Simulation summary

vdW-DF-cx run on rhombohedral Sr2SBr2 [R-3m, No. 166] finished: heat of formation = -2.47 eV atom⁻¹
SCAN run on tetragonal Pt5InSi [P4/mmm, No. 123] finished: N(E) within ~0.2 eV of E_F = 0.408 states/eV per atom
PBEsol+SOC run on hexagonal FeGeN2 [P63/mmc, No. 194] finished: magnetic moment = 0.44 Bohr magnetons per atom
PBEsol run on cubic CaPdCu4 [F-43m, No. 216], fixed CaPdAg4 cell finished: N(E) within ~0.2 eV of E_F = 0.351 states/eV per atom
r²SCAN run on monoclinic ZnCdSSe [Cm, No. 8], at 0.5 GPa finished: cell parameter a = 15.08 Å, b = 4.037 Å, c = 7.070 Å, ρ = 5.037 g/cc, mean nearest-neighbour (NN) spacing = 2.417 Å, d_min(Se–first shell) = 2.453 Å
rSCAN run on trigonal Pt2CuAl3 [P-3m1, No. 164] finished: heat of formation = -0.81 eV atom⁻¹
PBEsol run on monoclinic ZrTiN2O [C2/m, No. 12] finished: softest optical mode frequency at q = 0 (negative if unstable) = 149.1 cm-1
PBE0-1/3 run on orthorhombic MgCd3SeTe3 [Pmm2, No. 25], ε_[010] = +2%, uniaxial finished: computed bandgap energy = 2.91 eV
r2SCAN+D3(BJ) run on monoclinic Y4AlGaN6 [C2/m, No. 12] finished: directional harmonic mean hole mass ⟨1/m_h*⟩⁻¹ = 0.542 m_e, ω_max(Γ) of the simulation cell = 627.6 cm-1
GW (G0W0 from r2SCAN) run on Sc3Al2N5 [R-3m], +1% biaxial strain in the (0001) plane finished: computed min. direct gap = 2.852 eV
LDA run on V2CN [Amm2], on the lattice of Ta2CN finished: N(E) within ~0.4 eV of E_F = 0.631 states/eV per atom
OFR2 run on rhombohedral Rh3In4 [R-3m, No. 166] finished: N(E) within ~0.2 eV of E_F = 0.509 states/eV per atom
MACE-MPA-0 (machine-learned potential) run on tetragonal NiAu2Zn [P4/mmm, No. 123] finished: c44 = 66.75 GPa, VRH Poisson's ratio = 0.361, v_L (polycrystal) = 3.687 km s⁻¹, S-wave velocity of the polycrystalline material = 1.720 km s⁻¹, Debye characteristic temperature from elastic data = 232.9 K
PBEsol run on monoclinic Be2Zn2STe3 [Pm, No. 6] finished: directional harmonic mean hole mass ⟨1/m_h*⟩⁻¹ = 0.276 m_e, arithmetic mean of the Voigt and Reuss shear moduli = 33.39 GPa, E_Hill = 84.55 GPa, VRH Poisson's ratio = 0.266, v_L (polycrystal) = 4.507 km s⁻¹
OFR2 run on tetragonal Ta7Pt [I4/mmm, No. 139] finished: N(E) within ~0.2 eV of E_F = 0.705 states/eV per atom
LDA run on tetragonal LiNbO3 [P4mm, No. 99] finished: average volume per atom = 12.1 A^3/atom; vs observed: LiNbO3 (R3c): volume 10.61 Å³/atom (293 K, diffraction)